DFT results

Q: What does DFT (r2SCAN) give for IrPd [Fddd]?
A: The Debye characteristic temperature from elastic data is 364.8 K.

Q: What does DFT-PBEsol give for Y3Si [Pnma]?
A: The Debye characteristic temperature from elastic data is 286.8 K.

Q: What does PET-MAD-S 1.6 (machine-learned potential) give for In3Ga2As3Sb2 [Imm2]?
A: The Debye characteristic temperature from elastic data is 240.7 K.

Task: estimate the DFT (r2SCAN) result for La3Pt3InGa2 [Amm2].
Answer: Debye characteristic temperature from elastic data 183.0 K

Task: estimate the DFT (r2SCAN) result for Ca3Pd2Sn3 [C2/m].
Answer: Debye characteristic temperature from elastic data 243.5 K

Task: estimate the DFT (r2SCAN) result for LaCoPb2Si [Fmm2].
Answer: Debye characteristic temperature from elastic data 238.9 K

Q: What does hybrid DFT (HSE06) give for MoP [Pnma]?
A: The Debye characteristic temperature from elastic data is 582.1 K.
Experiment gives MoP (hexagonal WC-type, P-6m2) a Debye temperature of 573 K (single crystal, calorimetric, specific heat).

Task: estimate the DFT (r2SCAN) result for Hf3SiO8 [Immm].
Answer: Debye characteristic temperature from elastic data 543.5 K

Q: What does DFT-PBEsol give for Sr2Ir2CuSi3 [Amm2]?
A: The Debye characteristic temperature from elastic data is 354.2 K.

Task: estimate the DFT (r2SCAN) result for YNiGa2 [Cmcm].
Answer: Debye characteristic temperature from elastic data 362.2 K

Task: estimate the MACE-MPA-0 (machine-learned potential) result for BaCaSnP2 [Cmc2_1].
Answer: Debye characteristic temperature from elastic data 236.6 K

Task: estimate the DFT-PBEsol result for MgAlGaO4 [Imma].
Answer: Debye characteristic temperature from elastic data 691.7 K

Task: estimate the DFT-PBEsol result for Sc4NS [C2/m].
Answer: Debye characteristic temperature from elastic data 453.1 K

Task: estimate the DFT-PBEsol result for Nb5Sn [Cmmm].
Answer: Debye characteristic temperature from elastic data 313.3 K

Q: What does DFT-PBEsol give for Pb3CdS2Se2 [R-3m]?
A: The Debye characteristic temperature from elastic data is 199.4 K.

Q: What does PET-OMAD-S (machine-learned potential) give for K4Cd2PbSn [Amm2]?
A: The Debye characteristic temperature from elastic data is 137.6 K.

Q: What does DFT-PBEsol give for HfSi2 [P2_1/m]?
A: The Debye characteristic temperature from elastic data is 459.6 K.

Q: What does MACE-MPA-0 (machine-learned potential) give for Ta2Nb3Pt [Cmmm]?
A: The Debye characteristic temperature from elastic data is 267.4 K.

Task: estimate the PET-OMAD-S (machine-learned potential) result for ordered Zn4Al0.5Ga0.5 [C2/m].
Answer: Debye characteristic temperature from elastic data 195.3 K

Q: What does hybrid DFT (HSE06) give for NaLiMnI4 [I-4]?
A: The Debye characteristic temperature from elastic data is 83.88 K.

Task: estimate the PET-OMAD-S+D3(BJ) (machine-learned potential) result for LaPSe [Pnma].
Answer: Debye characteristic temperature from elastic data 238.2 K

Q: What does DFT-PBEsol give for FrRb4H5 [Immm]?
A: The Debye characteristic temperature from elastic data is 172.1 K.

Q: What does hybrid DFT (HSE06) give for HfZn3Al3 [R-3m]?
A: The Debye characteristic temperature from elastic data is 381.0 K.

Task: estimate the DFT (r2SCAN) result for Mo6CuPt [Pm-3].
Answer: Debye characteristic temperature from elastic data 409.1 K

Q: What does PET-OMat-S+D3(BJ) (machine-learned potential) give for In3GaAl2N6 [C2]?
A: The Debye characteristic temperature from elastic data is 519.0 K.

Q: What does DFT-PBEsol give for RhCu5 [C2/m]?
A: The Debye characteristic temperature from elastic data is 360.1 K.

Q: What does DFT-PBEsol give for V5Co [Cmmm]?
A: The Debye characteristic temperature from elastic data is 446.4 K.

Task: estimate the DFT-PBEsol result for Nb2W6Mo3 [C2/m].
Answer: Debye characteristic temperature from elastic data 390.7 K

Q: What does PET-OMat-S (machine-learned potential) give for SnPb5SeS5 [Pm]?
A: The Debye characteristic temperature from elastic data is 184.7 K.

Q: What does DFT (r2SCAN) give for Rb2SSe2 [Cmc2_1]?
A: The Debye characteristic temperature from elastic data is 149.6 K.

Task: estimate the DFT (LDA) result for Cu2CdSiS4 [I-42m].
Answer: Debye characteristic temperature from elastic data 342.6 K

Q: What does DFT-PBEsol give for CaYCuTe3 [P21/m]?
A: The Debye characteristic temperature from elastic data is 188.0 K.